Simulation summary

LaYAgAl (P4mm) by DFT-PBEsol -> Debye temperature ΘD from the average sound velocity 240.3 K
ordered Hf0.75Ti0.25N (Pmmm) by DFT-PBEsol -> electron-phonon mass enhancement parameter λ 0.771, conduction-electron mean free path at 300 K 4.398 nm
MgGeO3 (R32) by DFT-PBEsol -> elastic constant C33 352.1 GPa, elastic constant C44 100.7 GPa, ν (Hill average) 0.265, longitudinal sound velocity vl (polycrystalline) 8.024 km s⁻¹, polycrystalline shear wave velocity 4.538 km s⁻¹, Debye temperature ΘD from the average sound velocity 704.6 K; vs experimental value: MgGeO3 (ilmenite structure, R-3): longitudinal speed of sound = 7.97 km/s (polycrystal), transverse speed of sound = 4.21 km/s (polycrystal)
antiperovskite Li3TeH by r²SCAN-L -> calculated lowest direct bandgap 4.328 eV
Br6 K1 Pb2 Tl1 (R3) by DFT-HSE06 -> calculated E_gap 3.18 eV
F1 Mg2 N1 (R-3m) by DFT-PBEsol (remark: without LO-TO splitting) -> highest Γ-point phonon frequency 536 1/cm
ordered Mg0.5Zn0.5O (I41/amd), (001) in-plane biaxial strain of -2.25% by GW (G0W0@r²SCAN) -> calculated lowest direct bandgap 5.276 eV; vs experimental value: Mg0.5Zn0.5O (alloy, P63mc): band gap = 4.5 eV (film)
Fe1 O4 (I-42m), pressure: 6 GPa by DFT (LDA) -> atomic volume 10.1 A^3/atom
K3Ta2BiO9 (P-3m1), +2.25% biaxial strain in the (0001) plane by MACE-MPA-0 (machine-learned potential) -> strain energy per atom 11.32 meV/atom, ⟨σ∥⟩ (tension positive) 5.640 GPa
Cu5 W1 (P-62m), using the WRu5 cell parameters by DFT-r2SCAN -> density of states within about 0.2 eV of the Fermi energy 0.408 states/eV per atom, isotropically averaged Drude plasma energy 2.619 eV, ωp (basal plane) 2.463 eV, ⟨ρλ⟩ (orientational average) 23.46 10⁻¹⁶ Ω m², ρλ figure of merit for basal-plane transport 29.12 10⁻¹⁶ Ω m², product of resistivity and electron mean free path along the c direction 16.89 10⁻¹⁶ Ω m²
CdI2-type VI2, +3% uniaxial deformation along [1-100], cell otherwise fixed by GAM -> largest single-site spin moment (m_max) 2.810 μB
Pt2 Si3 (P63/mmc) by HSEsol -> atomic volume 15.5 A^3/atom